Calculated properties

Calculations on ScInN2 (space group R-3m) with PET-OMAD-S+D3(BJ) (machine-learned potential) yield a volume per atom of 11.6 Å³/atom.
Calculations on Na3O8V3 (space group P-3m1, No. 164) with PBE+U yield a volume per atom of 13.4 Å³/atom.
Calculations on ordered WS1.5Se0.5 (space group R3m, No. 160) with GFN1-xTB (tight binding) yield a volume per atom of 17.3 Å³/atom.
Calculations on luzonite-type Al0.25Ga0.75As with PET-OMat-S (machine-learned potential) yield a volume per atom of 23.8 Å³/atom.
Calculations on Mo3N4V (space group P-3m1, No. 164) with PBEsol yield a volume per atom of 9.5 Å³/atom.
With r2SCAN, we obtain for Al3Cu2Pt (space group P4/mmm, No. 123) a volume per atom of 13.5 Å³/atom.
As measured, O3Ti2 (R-3c) has a volume of 10.44 Å³/atom (diffraction). With GFN1-xTB (tight binding), we obtain for corundum-type O3Ti2 a volume per atom of 9.5 Å³/atom.
With MACE-MPA-0 (machine-learned potential), we obtain for ordered Mg0.5Zn0.5O (space group P3m1, No. 156) a volume per atom of 12.3 Å³/atom.